Compound, Symmetry, Case, Theory, Remark, Result, expt.
cubic InN2Sc, Fd-3m, -, MACE-MPA-0+D3(BJ) (machine-learned potential), -, compression modulus 186 GPa, -
21R-carborundum, -, -, SevenNet-0 (machine-learned potential), -, cell volume per atom 10.5 Å3/atom, SiC (P3m1): volume 10.33 Å³/atom (diffraction)
orthorhombic PbSSeSn, Pmm2, -0.75% biaxial strain in the (001) plane, r2SCAN, -, cell volume per atom 27.3 Å3/atom, -
monoclinic B2Ba2CaO6, C2/m, "-3% biaxial strain in the (001) plane, other dimensions held", AM05, -, calculated minimum vertical band gap 4.172 eV, -
monoclinic GeO6Si2, C2, +1.6% uniaxial strain along [001], LDA, -, strain energy 1.062 meV atom⁻¹; tension-positive uniaxial stress 1.697 GPa, -
tetragonal O4TiV, P-42_1m, "-3% uniaxial strain along [001], other dimensions held", PBEsol, -, density of electronic states g(E) within roughly 0.4 eV on either side of the Fermi level 0.387 states/eV per atom; spin polarisation near the Fermi level 72.04 %; largest local spin magnetic moment μ_spin 0.685 μ_B; tension-positive uniaxial stress -15.01 GPa, -
tetragonal CdO2Sn, I4mm, -, LDA, -, heat of formation -1.47 eV per atom, -
orthorhombic MoSi4Ti, Amm2, -2.4% biaxial strain in the (100) plane, PBEsol, -, longest center-to-vertex distance in the Mo coordination polyhedron 2.771 Å; εzz (z normal to the (100) plane) 4.105 %, -
rhombohedral As2SeTe2, R3m, -, HSE06@PBE, doubtful, calculated band gap 0.37 eV, "As2SeTe2 (amorphous): optical gap 0.83 eV (298 K, photon energy where absorption coefficient is about 8 cm-1, optical transmission)"
cubic F6NiZr, Fm-3m, -, HSE06, -, net magnetization 0.25 Bohr magnetons per atom, -
MgSnCSe, R3m, -, LDA, -, heat of formation 0.43 eV per atom, -
3R delafossite CuO2Y, -, -, SevenNet-0 (machine-learned potential), -, lowest zone-centre optic mode frequency (negative when imaginary) 118.0 1/cm, -
tetragonal B2CoRe2, P4/mbm, -, SevenNet-0 (machine-learned potential), without LO-TO splitting, highest optical phonon frequency at Γ 589 1/cm, -
orthorhombic HfO8SiZr2, Amm2, on the lattice of HfZr2TiO8, LAK, doubtful, direction-averaged hole mass mh (harmonic mean) 2.999 m0, -
hexagonal CaNi5, P6/mmm, -, PBEsol, -, cell volume per atom 13.1 Å3/atom, -
Sb2Sc2Se3Te3, -, 2D slab, PBE, doubtful, electron affinity 4.72 eV, -
tetragonal BaO6PbSn2, P4/mmm, at 5 GPa, PBEsol, -, ΔV/V0 -2.933 %, -
TiO2, P3221, -0.8% biaxial strain in the (0001) plane, GFN1-xTB (tight binding), -, strain energy 0.415 meV atom⁻¹; avg. in-plane stress (+ = tension) -0.493 GPa, -
triclinic Br5Cl3Zr2, P1, -1.2% biaxial strain in the (010) plane, PBE+D3(BJ), -, unit-cell edge length a 6.292 Å; length of lattice vector b 6.523 Å; c lattice constant 7.669 Å; D_calc 3.782 g/cm^3; average nearest-neighbor distance 2.487 Å; distance from chlorine to the closest atom in its first coordination shell 2.331 Å, -
orthorhombic Al7Nb3Ru2, Fmmm, -, r2SCAN, -, cell volume per atom 15.4 Å3/atom, -
SrSnO3, R-3, -3% uniaxial strain along [0001], PBEsol, -, cell volume per atom 14.4 Å3/atom, unstrained SrSnO3 (Pnma): volume 13.07 Å³/atom (diffraction)
Al2SSe, -, "2D slab, +1.5% biaxial strain in its plane", PBEsol, -, ionisation energy 5.96 eV, -
trigonal Ge3SiSn2, P3m1, +0.75% biaxial strain in the (0001) plane, PET-OMAD-S (machine-learned potential), -, strain energy 1.087 meV atom⁻¹; avg. in-plane stress (+ = tension) 0.878 GPa, -
ZnCr2O4, Fd-3m, "+2.4% biaxial strain in the (001) plane, other dimensions held", rigid-ion Morse (force field), not the ground state, lowest zone-centre optic mode frequency (negative when imaginary) 154.3 1/cm, -
trigonal IrRh2, P-3m1, -0.8% biaxial strain in the (0001) plane, PET-MAD-S 1.6 (machine-learned potential), -, cell volume per atom 13.8 Å3/atom, -
rhombohedral Pb2SSe, R-3m, at 2 GPa, LDA, without LO-TO splitting, highest optical phonon frequency at Γ 201 1/cm, -
KC, I41/acd, -, PET-OMAD-S (machine-learned potential), -, cell volume per atom 25.5 Å3/atom, volume 26.00 Å³/atom (diffraction)
Pb2ZrHfO6, Pmm2, +1% biaxial strain in the (001) plane, rSCAN, -, calculated minimum vertical band gap 2.840 eV, -
hexagonal Cl2FeN2V, P-6m2, -, rev-vdW-DF2, -, net magnetization 0.75 Bohr magnetons per atom, -
hexagonal GeSi, P6_3/mmc, -, GFN1-xTB (tight binding), -, density of electronic states g(E) within roughly 0.2 eV on either side of the Fermi level 0.493 states/eV per atom; average Fermi velocity 6.287 10⁵ m/s; energy difference ΔE with respect to the Cm phase 367.8 meV atom⁻¹, -
cubic Cl6GaInK2, Fm-3m, -, PBEsol, -, D_calc 2.755 g/cm^3; average nearest-neighbor distance 2.697 Å; unit-cell edge length a 10.47 Å; mean In-site bond distance (CN = 6) 2.846 Å, -
triclinic GeN16Si11, P1, +1% uniaxial strain along [001], PBEsol, -, cell volume per atom 10.7 Å3/atom, -